DFT results

ThAl₂ (P6/mmm, hexagonal) by PBEsol → ΔEf -0.42 eV atom⁻¹ [experiment: formation enthalpy = -140 kJ/mol (298 K, direct synthesis calorimetry)]
Cs₂LiSbI₅Br (Pm, monoclinic) by PET-OMat-S (machine-learned potential) → ΔEf -1.14 eV atom⁻¹
VSnSSe3 (Cm) by PET-OMat-S (machine-learned potential) (remark: doubtful: it includes the strain energy of another functional's geometry) → ΔEf -0.44 eV atom⁻¹
A15 V₃Ga (Pm3̄n, cubic) by r²SCAN (remark: doubtful: it includes the strain energy of another functional's geometry) → ΔEf -0.23 eV atom⁻¹
TiMoN₂ (P6̄m2, hexagonal) by PBE (remark: doubtful: it includes the strain energy of another functional's geometry) → ΔEf -1.01 eV atom⁻¹
stishovite (SiO₂) (P4₂/mnm, tetragonal) by r²SCAN (remark: doubtful: it includes the strain energy of another functional's geometry) → ΔEf -2.80 eV atom⁻¹ [experiment: formation enthalpy = -874.4 kJ/mol (stishovite, 298 K)]
Fe5CuPd2N2 (I4/mmm) by SevenNet-l3i5 (machine-learned potential) → ΔEf -0.14 eV atom⁻¹
AgGaO₂ (P3m1, trigonal) by MACE-MPA-0 (machine-learned potential) → ΔEf -1.08 eV atom⁻¹
BaSi (Cmcm, orthorhombic) by SCAN (remark: doubtful: it includes the strain energy of another functional's geometry) → ΔEf -0.47 eV atom⁻¹ [experiment: formation enthalpy = -100 kJ/mol (give or take 0.03, by Knudsen effusion)]
Sr3CaPd4In2 (P1) by PBEsol → ΔEf -0.65 eV atom⁻¹
Sc₃Al₂InN₆ (Cm, monoclinic) by PBEsol → ΔEf -1.33 eV atom⁻¹
PbI2 (P42/mnm) by MACE-MPA-0 (machine-learned potential) → ΔEf -0.79 eV atom⁻¹ [experiment: PbI2 (P-3m1): formation enthalpy = -42 kcal/mol (298 K)]